Simulation summary

CoFe2Pd (space group #139) / DFT-LDA / net moment 1.80 μB/atom
olivine LiMnO4P, uniaxial strain ∥ [001]: -1.5% / DFT (PBEsol) (remark: not the ground state) / net moment 0.71 μB/atom
CrO8V3 (space group #65), +0.5% (001) biaxial strain / HSE06 hybrid DFT / net moment 0.42 μB/atom
FeW3 (space group #166) / r2SCAN meta-GGA / net moment 0.66 μB/atom
AlCu3FePd3 (space group #115), +1.6% (001) biaxial strain / DFT (PBEsol) / net moment 0.46 μB/atom
Hf2CoPt3Si4 (space group C222) / DFT (PBE) / net moment 0.08 μB/atom
F4Fe3O2 (space group #31) / DFT (PBE) (remark: not the ground state) / net moment 1.56 μB/atom
CoFe3MnNi (space group #99), using the Fe3CoPdNi cell parameters / DFT (PBE) / net moment 2.02 μB/atom
antifluorite CoLi6O4 / SCAN / net moment 0.27 μB/atom
Cs2VPbCl6 (space group Fm-3m) / revPBE / net moment 0.30 μB/atom
ZrFe6Si6 (space group Cmmm), +0.75% uniaxial strain along [1-100] / r2SCAN meta-GGA / net moment 0.00 μB/atom
Se4SnV (space group #156), -3% (0001) biaxial strain / DFT-LDA / net moment 0.16 μB/atom
CrO7Si2Y (space group #67) / PBE+U / net moment 0.27 μB/atom
FeNi9Pt2 (space group #123), uniaxial strain ∥ [001]: -2% / DFT (PBE) / net moment 0.79 μB/atom
BGaNiO4 (space group #62) / r2SCAN meta-GGA / net moment 0.00 μB/atom
CaCu5-type LaNi5, +1.6% (0001) biaxial strain / PW91 / net moment 0.23 μB/atom
Mn2O5Sr3 (space group #71) / r2SCAN meta-GGA / net moment 0.77 μB/atom
CrMo2N4Nb (space group #10), +3% (100) biaxial strain / DFT-LDA / net moment 0.00 μB/atom
cubic Co3O4, +0.8% (111) biaxial strain / PW91 / net moment 0.00 μB/atom
Co3Pd (space group #47) / PW91 / net moment 1.39 μB/atom
PtCoNi2B2 (space group Fmm2) / MS2 / net moment 0.22 μB/atom
layered Li2MnO3 (space group #12), uniaxial strain ∥ [100]: -1.5% / RPBE (remark: not the ground state) / net moment 0.50 μB/atom
Hf3V2Se10 (space group P-3m1) / PBE+D3(BJ) / net moment 0.15 μB/atom
Sr3Mg2Eu2P6 (space group Pbam) / PBE+U / net moment 1.00 μB/atom
AgCo (space group #164) / DFT (PBEsol) / net moment 0.86 μB/atom
CrGe2Te6W, two-dimensional crystal / DFT (PBEsol) / net moment 0.27 μB/atom
FePt (space group #221), using the NiFe cell parameters / DFT (PBE) / net moment 1.49 μB/atom; vs experiment: unstrained FePt (P4/mmm): saturation moment per atom 1.7 μB (magnetization)
Co2Ir (space group #71) / revPBE / net moment 0.00 μB/atom
EuO7Si2Ti (space group #63) / PBE+U / net moment 0.64 μB/atom
Co2Fe2Pd (space group #160) / DFT (PBEsol) (remark: doubtful: two programs disagree under PBEsol) / net moment 1.78 μB/atom
Cs4K2Co2O5 (space group C2/m) / r2SCAN meta-GGA / net moment 0.00 μB/atom
CFeRuSe, two-dimensional crystal / DFT (PBE) / net moment 0.32 μB/atom